Simulation summary

Within r2SCAN, Pb3Sn3Se2Te4 (space group C2/m, No. 12) (remark: without LO-TO splitting) is found to have a top zone-centre optical mode of 125 1/cm.
Lu4CNO2 (space group I4/mmm) was studied in r2SCAN, where its density ρ equals 11.80 g cm⁻³, its mean nearest-neighbour (NN) spacing equals 2.360 Å, its lattice constant a equals 4.752 Å, its lattice parameter c equals 9.443 Å and its average Lu-site bond length (6 nearest neighbors) equals 2.371 Å.
CoPd3 (space group P4/mmm, No. 123) (+1% equibiaxial strain in (001)) was studied in MEAM (force field), where its volume per atom equals 14 Å³/atom.
Within r2SCAN, palladium cobalt oxide (space group R-3m, No. 166) (keeping the RhPdO2 lattice) (remark: doubtful: two programs disagree under PBEsol) is found to have a c-axis Drude plasma frequency of 0.386 eV and a ρ_0λ along c of 1630 10⁻¹⁶ Ω m². As measured, unstrained CoPdO2 (R-3m) has a plasma energy of 0.285 eV (single crystal, along c, 295 K, polarized reflectance).
CsIn4I5 (space group I4/m) was studied in HSE06, where its theoretical minimum direct band gap equals 2.523 eV.
Within BLYP, Ti4BC3 (space group Cm) (remark: doubtful: it includes the strain energy of another functional's geometry) is found to have a heat of formation of -0.5 eV per atom.
HfNb3C2N2 (space group Pmmm) was studied in r2SCAN, where its theoretical band gap equals 0.0 eV.
Within HSE06, Cu2ZnSiS2Se2 (space group Fmm2) (-2% biaxial strain in the (001) plane) is found to have a lattice constant a of 7.413 Å, a unit-cell edge length b of 7.543 Å, a lattice parameter c of 11.15 Å, a density ρ of 4.714 g cm⁻³, a mean nearest-neighbour (NN) spacing of 2.246 Å and a minimum first-shell distance around Zn of 2.375 Å.
Within PBEsol, Y2GeSi2 (space group Immm, No. 71) is found to have a heat of formation of -0.8 eV per atom.
Within PBEsol, Ca2MgBiAs (space group Cmc21) (remark: without LO-TO splitting) is found to have a top zone-centre optical mode of 278 1/cm.
Within PBEsol, RbSrCO3F (space group P-6m2) is found to have a static k value of 8.
Within r2SCAN, In2MnCdF6 (space group Fm-3m, No. 225) (keeping the In2MnZnF6 lattice) is found to have a maximum local spin moment of 4.303 μ_B.
Ba2CrSbO6 (space group Fm-3m, No. 225) (+1.5% biaxial strain in (111), no Poisson relaxation) was studied in HSE06, where its maximum local spin moment equals 2.648 μ_B, its ΔE vs. the undeformed cell equals 7.119 meV/atom and its average of the two in-plane principal stresses (tension taken as positive) equals 5.650 GPa.
La2Sc3In2N7 (space group R3m) (on the lattice of Y2Sc3In2N7) was studied in mTASK, where its theoretical minimum direct band gap equals 1.490 eV.
Within rVV10, La4Te3SeS2 (space group Pm, No. 6) is found to have a heat of formation of -1.7 eV per atom.
Within optB88-vdW, CdPbSe2 (space group C2/m, No. 12) (remark: doubtful: it includes the strain energy of another functional's geometry) is found to have a heat of formation of -0.5 eV per atom.